r2SCAN meta-GGA predicts that Na2PbZnF8 (Cmmm, orthorhombic) has an energy above hull of 48 meV/atom, a cohesive energy of 3.66 eV/atom, a density of 4.62 g/cm³ and a formation energy with spin-orbit coupling of -2.508 eV/atom. r2SCAN meta-GGA predicts that TiV2Ir (F-43m, cubic) has a volume of 14.1 Å³ per atom. r2SCAN meta-GGA gives the 151Eu Mössbauer spectrum of EuNp(PO4)2 (P-1) an isomer shift against EuF3 (Eu) of -5.8 mm/s. r2SCAN meta-GGA gives VWMnCo9 (R3m) a plasma frequency of 2.88 eV, a rms Fermi velocity of 2.19 ×10⁵ m/s, a resistivity times mean free path of 15.4 ×10⁻¹⁶ Ω m², a lowest plasma frequency of 2.33 eV, a highest plasma frequency of 3.11 eV and a resistivity times mean free path along best axis of 14.2 ×10⁻¹⁶ Ω m². HSE06 hybrid DFT gives V3WO4(PO4)4 (P2, monoclinic) a calculated band gap of 0.00 eV. r²SCAN+rVV10 gives La5Y3Sb8 (R-3m, rhombohedral) a states at Fermi level with spin-orbit coupling of 0.09 per eV per atom. r2SCAN meta-GGA gives Sc3RhAl3Sn2 (P-62m, hexagonal) a colour CIELAB (L*) of 74, a colour CIELAB (a*) of 0.00, a colour CIELAB (b*) of -1 and a colour CIELAB (C*) of 1. r2SCAN meta-GGA predicts that Sr3MgCu3 (Cmcm, orthorhombic) has a mean Bader basin volume (Sr) of 23.1 Å³, a mean Bader basin volume (Mg) of 19.6 Å³ and a mean Bader basin volume (Cu) of 33.4 Å³. r²SCAN+U gives SrWF6 (R-3) a mean spins with what they induce (W) of 2 μB. r²SCAN+rVV10 predicts that CrTi2Se6 (C2/m, monoclinic) has a plasma frequency of 2.40 eV, a rms Fermi velocity of 4.61 ×10⁵ m/s, a resistivity times mean free path of 42.6 ×10⁻¹⁶ Ω m², a lowest plasma frequency of 1.28 eV, a highest plasma frequency of 3.25 eV and a resistivity times mean free path along best axis of 23.8 ×10⁻¹⁶ Ω m². r²SCAN+rVV10 gives Ca8Sb5Te (I-4, tetragonal) a bulk modulus of 43 GPa. r2SCAN meta-GGA predicts that chlorapatite (Ca5(PO4)3Cl) (P63/m, hexagonal) has a mean Bader charge (Ca) of 1.66 e, a mean Bader charge (P) of 3.87 e, a mean Bader charge (O) of -1.59 e and a mean Bader charge (Cl) of -0.83 e. r²SCAN+U gives KMnF3 (Imma) a nearest neighbours (Mn–F) of 2.11 Å and a nearest neighbours (K–F) of 2.70 Å. r2SCAN meta-GGA predicts that Ba3InSn2O9 (P-3m1, trigonal) has a calculated band gap of 0.00 eV. r2SCAN meta-GGA predicts that TaCoIr (P63/mmc, hexagonal) has a formation energy of -0.43 eV per atom. r²SCAN+rVV10 predicts that Cs4AuHCl2 (P2/m) has a volume of 40.7 Å³ per atom. r2SCAN meta-GGA predicts that Ca2Ag4Al5 (Fmmm, orthorhombic) has a formation energy of -0.25 eV per atom. r²SCAN+rVV10 predicts that AlPoAt (P21/c) has a calculated least direct gap of 2.11 eV, a calculated band gap with spin-orbit coupling of 1.27 eV and a calculated least direct gap with spin-orbit coupling of 1.27 eV. r²SCAN+rVV10 predicts that SrCa2F (Fd-3m, cubic) has a plasma frequency of 2.69 eV, a rms Fermi velocity of 4.94 ×10⁵ m/s and a resistivity times mean free path of 35.9 ×10⁻¹⁶ Ω m². r²SCAN+rVV10 predicts that C2H7CmO8S (P-1, triclinic) has an other spins edge below the valence band top of 0.61 eV and an other spins edge above the conduction band bottom of 0.48 eV. r²SCAN+U predicts that UMo2O8 (Pban, orthorhombic) has a volume of 13.9 Å³ per atom. Experiment gives UMo2O8 (Pbca) a volume of 15.85 Å³/atom (diffraction). r2SCAN meta-GGA predicts that La2Co5B4 (C2/m) has a formation energy of -0.27 eV per atom. r2SCAN meta-GGA predicts that Ag3Au13 (Amm2, orthorhombic) has a mean Bader charge (Ag) of 0.28 e and a mean Bader charge (Au) of -0.06 e. r2SCAN meta-GGA gives CaRhIrSn2 (P4/nmm) a resistivity times mean free path along worst axis of 53.2 ×10⁻¹⁶ Ω m².